DFT results

Formula & Space group & Case & Theory & Remark & Electron affinity [eV] & experimental value \\
\hline
BaSiTe$_{3}$ (100) & P$\bar{1}$, #2 & 22.6-Å-thick slab & DFT (PBEsol) & - & 3.43 & - \\
Ge2ZrF8 & C2/m & sheet, 2 layers & rVV10 & - & 2.74 & - \\
ordered MoS$_{1.5}$Te$_{0.5}$ & C2/m, #12 & 2D form, layer count 2 & r2SCAN+D3(BJ) & - & 4.81 & - \\
antifluorite Li$_{2}$S (110) & Fm$\bar{3}$m, #225 & 12.0-Å-thick slab & vdW-DF & - & 1.66 & - \\
RbLi2YCl6 & R-3 & (11-20) surface, 6.5 Å film & r2SCAN+rVV10 & - & 2.22 & - \\
BaSi$_{2}$ (010) & C2/m, #12 & 8.3-Å-thick slab & MS1 & - & 3.44 & BaSi2 (Pnma): electron affinity = 3.2 eV (film) \\
ordered GeSe$_{0.25}$Te$_{0.75}$ (010) & P2/c, #13 & 16.5-Å-thick slab & DFT (r2SCAN) & - & 4.05 & - \\
Ca$_{2}$SiO$_{4}$ (010) & C2/c, #15 & 11.0-Å-thick slab & DFT (PBEsol) & - & 2.68 & - \\
AgSbS$_{2}$ (010) & Pnma, #62 & 9.6-Å-thick slab & DFT (r2SCAN) & - & 4.05 & - \\
ordered Mg$_{0.8}$Cd$_{0.2}$Te (11$\bar{2}$0) & R3m, #160 & 6.8-Å-thick slab & DFT (r2SCAN) & - & 3.24 & - \\
Mg$_{2}$Si$_{3}$O$_{8}$ (110) & C2/m, #12 & 14.2-Å-thick slab & r2SCAN-L & - & 2.58 & - \\
Na5Cl4Br & C2/m & (010) surface, 8.0 Å film & PBEsol+D3(BJ) & - & 2.09 & - \\
NaGeP (11$\bar{2}$0) & P6$_{3}$mc, #186 & 10.9-Å-thick slab & DFT (PBEsol) & - & 3.15 & - \\
CdK$_{2}$GeSe$_{4}$ (100) & I$\bar{4}$, #82 & 11.3-Å-thick slab & r2SCAN+rVV10 & - & 3.67 & - \\
ZnHg$_{4}$CdS$_{6}$ (010) & Cm, #8 & 6.1-Å-thick slab & DFT (PBEsol) & - & 4.48 & - \\
Ga3Al2P2Sb3 & Cm & (010) surface, 4.1 Å film & DFT (PBEsol) & - & 3.77 & - \\
Zn$_{3}$Cd$_{2}$S$_{4}$Se (100) & I$\bar{4}$m2, #119 & 7.9-Å-thick slab & DFT (r2SCAN) & - & 3.78 & - \\
Ruddlesden–Popper TiLaNaO$_{4}$ (100) & - & 9.4-Å-thick slab & DFT (PBEsol) & - & 2.30 & - \\
Sr$_{2}$ZnPBi (110) & Cmc2$_{1}$, #36 & 8.5-Å-thick slab & DFT (PBEsol) & - & 2.22 & - \\
AlPSiS & P3m1 & sheet, 3 layers & HSE06+D3 & doubtful & 6.07 & - \\
Zn$_{4}$CdMgO$_{6}$ & - & (100) slab, approximately 13 Å in thickness, {001}-oriented with respect to the parent tetragonal axes & DFT (PBEsol) & - & 4.77 & - \\
Mg2NF & I41/amd & (110) surface, 4.4 Å film & DFT (r2SCAN) & - & 3.93 & - \\
TiCdInCl$_{6}$ (11$\bar{2}$0) & P312, #149 & 9.9-Å-thick slab & DFT (PBEsol) & - & 4.51 & - \\
AlLu$_{2}$LaO$_{6}$ (010) & Pmn2$_{1}$, #31 & 11.1-Å-thick slab & HISS & - & 1.33 & - \\